Simulation summary

formula & symmetry & system & method & remark & result & measured \\
\hline
orthorhombic strontium indium oxide SrIn$_2$O$_4$ & Pnma, orthorhombic & - & G0W0 with the Bethe-Salpeter equation (from r2SCAN) & - & calculated optical gap by G0W0 and the Bethe-Salpeter equation 3.64 eV; energy of the lowest direct exciton by G0W0 and the Bethe-Salpeter equation 3.69 eV; calculated binding energy of the exciton that the optical gap counts 0.22 eV & optical gap = 3.8 eV (from a Tauc plot, at an unstated temperature, by diffuse reflectance, on a powder) \\
La3AlC3 & P21/c & - & DFT-r2SCAN & - & volume 18.8 Å³/atom & - \\
Cs3Mo2Cl9 & P63/mmc & (11-20) surface & r2SCAN+U+rVV10 & - & surface energy 0.22 J/m2 & - \\
hexagonal intermetallic ThMn$_2$Co$_3$ & P6/mmm, hexagonal & - & DFT-r2SCAN & - & shear modulus 27 GPa; Young's modulus 77 GPa & - \\
monoclinic thorium sulfide Th$_2$S$_3$ & C2/m, monoclinic & - & r2SCAN+rVV10 & - & volume 27.1 Å³/atom & Th2S3 (Pnma): volume = 23.61 Å³/atom (diffraction) \\
monoclinic BaSiO$_3$ & C2/c, monoclinic & - & DFT-r2SCAN & - & volume 17.1 Å³/atom & - \\
InAlP2 & P-4m2 & - & r2SCANh & - & net magnetic moment 0.00 μB/atom & - \\
rhombohedral barium iridium fluoride BaIrF$_6$ & R$\bar{3}$, rhombohedral & - & DFT-r2SCAN & the magnetic order is undecided & largest atomic moment 0.51 μB; magnetisation 0.10 T; lead of parallel spins over the best other order 0.0 meV per magnetic atom & - \\
tetragonal ordered W$_{0.8}$Mo$_{0.2}$(121) surface & I4/m, tetragonal & - & DFT-r2SCAN & - & surface energy 3.42 J/m2 & - \\
NaZn2O(BO3) & P21/c & - & DFT-r2SCAN & - & formation energy -1.99 eV/atom & - \\
hexagonal Bi$_2$Ge$_3$O$_9$ & P6$_3$/m, hexagonal & - & HSEsol & - & volume 14.7 Å³/atom & volume = 14.86 Å³/atom (diffraction) \\
triclinic ordered CaLaFeSn$_{0.875}$Ge$_{0.125}$O$_6$ & P1, triclinic & - & r2SCAN+U & - & density 5.99 g/cm³; energy above competing phases 36 meV/atom & - \\